Q: What does hybrid DFT (HSE06) give for intermetallic Ru5Ir (P-62m)?
A: The computed Eg is 0.00 eV.

Q: What does DFT (r2SCAN) give for lithium silver chloride (LiAgCl2) (P-4m2)?
A: The CBM effective mass is 0.43 m_0.

Q: What does DFT (r2SCAN) give for yttrium cobalt carbide (YCoC2) (Amm2)?
A: The computed Eg is 0.00 eV.

Task: estimate the hybrid DFT (HSE06) result for Ga3InAsSb3 (Cm) (at 1.5 GPa).
Answer: computed Eg 0.00 eV

Q: What does DFT (r2SCAN) give for CaRb2Cl2Br2 (I4/mmm)?
A: The heat of formation is -2.39 eV per atom.

Task: estimate the PBEsol+U result for calcium iron oxide (Ca2FeO3) (P-3m1).
Answer: net magnetic moment μ 0.67 μ_B/atom

Q: What does r²SCAN+D3(BJ)-ATM+SOC give for Hf2ZrTiN4 (P-6m2)?
A: The volume per atom is 11.1 Å³/atom.

Q: What does DFT (LDA) give for CaHe2TiF6 (Fm-3m)?
A: The heat of formation is -3.09 eV per atom.

Q: What does rigid-ion Morse (force field) give for CaAl2O4 (monocalcium aluminate) (P21/m) ((001) biaxial strain, ε = -0.8%) (remark: without LO-TO splitting)?
A: The highest Γ-point phonon frequency is 857 cm^-1.

Task: estimate the DFT (r2SCAN) result for LaRh2Zn3 (P6/mmm).
Answer: product of resistivity and electron mean free path along the c direction 8.887 10⁻¹⁶ Ω m²

Q: What does PBEsol+DMFT give for full-Heusler AlFeCo2 (-2.4% [001] uniaxial strain)?
A: The long-time d-shell moment in the paramagnet (maximum over sites) is 2.532 μ_B and the instantaneous d-shell moment (maximum over sites) is 2.751 μ_B.

Task: estimate the hybrid DFT (HSE06) result for Rb2HfF4Cl2 (C2/m).
Answer: heat of formation -3.09 eV per atom

Q: What does DFT (PBEsol) give for In2Au4SbBi (Fmmm)?
A: The lowest zone-centre optic mode frequency (negative when imaginary) is 20.75 cm^-1.

Task: estimate the DFT (PBEsol) result for ZrIn2Si (I4/mmm).
Answer: bulk resistivity at room temperature 27.4 μΩ-cm

Task: estimate the DFT (PBEsol) result for intermetallic WRu2Ni (P4/mmm).
Answer: lowest zone-centre optic mode frequency (negative when imaginary) 119.9 cm^-1

Q: What does DFT (r2SCAN) give for Mg3BN3 (P63/mmc) (+1.5% uniaxial strain along [1-100])?
A: The strain energy Es is 1.016 meV per atom and the applied uniaxial stress (σ > 0 for tension) is 1.782 GPa.

Task: estimate the r²SCAN-L result for lead tin sulfide (Pb3SnS4) (P4/mmm) (remark: doubtful: the gap is so narrow that the bands may be crossed or inverted).
Answer: computed direct band gap 0.144 eV

Task: estimate the r²SCAN+D3(BJ)-ATM result for gallium selenide (Ga2Se5) (I4/m).
Answer: average ε∞ 9.542 and zero-frequency electronic refractive index (directional average) 3.089

Task: estimate the DFT (r2SCAN) result for copper molybdate-III (-4.5% equibiaxial strain in (010), other strain components zero) (remark: not the ground state; doubtful: two programs disagree under PBEsol).
Answer: longest Mo bond length in the first coordination shell 2.257 Å

Task: estimate the DFT (r2SCAN) result for Pt3Te2 (R32).
Answer: heat of formation -0.26 eV per atom

Task: estimate the DFT (PBEsol) result for akimotoite (magnesium metasilicate) (-1.5% [1-100] uniaxial strain).
Answer: computed direct band gap 6.238 eV
When unstrained MgSiO3 (enstatite, Pbca) is measured, the band gap is 8.8 eV (300 K, normal-incidence specular reflectance).

Q: What does hybrid DFT (HSE06) give for Cs2NaCdF6 (Fm-3m) (remark: doubtful: the cell's symmetry or starting geometry may have kept it from a lower structure; without LO-TO splitting)?
A: The highest Γ-point phonon frequency is 389 cm^-1.

Task: estimate the DFT (LDA) result for niobium bismuth antimonide (Nb6BiSb) (Pm-3).
Answer: polycrystalline transverse sound velocity 2.869 km s⁻¹, Debye temperature from elastic constants 365.4 K and energy of mixing ΔE_mix (reference states: Nb3Sb and Nb3Bi, both in space group Pm-3n) 3.610 meV per atom

Task: estimate the PET-OMat-S (machine-learned potential) result for intermetallic NiPt2Au9 (C2/m) ((001) biaxial strain, ε = +3%).
Answer: lowest zone-centre optic mode frequency (negative when imaginary) 43.00 cm^-1

Task: estimate the DFT (r2SCAN) result for Li2ZrF6 (lithium hexafluorozirconate) (P-31m).
Answer: heat of formation -3.73 eV per atom

Q: What does rVV10 give for MgPb2I6 (C2/m) (-3% uniaxial strain along [010])?
A: The lowest zone-centre optic mode frequency (negative when imaginary) is 13.65 cm^-1.

Q: What does DFT (r2SCAN) give for Li6PO5I (F-43m)?
A: The CBM effective mass is 0.52 m_0.

Task: estimate the r²SCANh result for TeO2 (tellurium dioxide) (Fdd2) (shear strain of +4.5% between the [100] and [010] directions).
Answer: computed direct band gap 5.022 eV
In the lab, unstrained TeO2 (alpha-TeO2 (paratellurite), P41212) shows a smallest direct gap of 3.79 eV (powder, diffuse reflectance spectroscopy).

Task: estimate the DFT (PBEsol) result for molybdenum silicide (Mo2Si) (P4/nmm).
Answer: volume per atom 14.7 Å³/atom

Q: What does PET-MAD-S 1.6 (machine-learned potential) give for zirconium tantalum aluminum carbide (ZrTaAlC) (P63mc) (remark: without LO-TO splitting)?
A: The highest Γ-point phonon frequency is 606 cm^-1.

Task: estimate the DFT (LDA) result for calcium cadmium zinc telluride (CaCd2ZnTe4) (R3m).
Answer: hole effective mass (harmonic mean over directions) 0.362 m_0

Task: estimate the MS1 result for titanite-type CaSi2O5.
Answer: volume per atom 10.2 Å³/atom
In experiments on CaSi2O5 (C2/c), the volume is 10.00 Å³/atom (diffraction).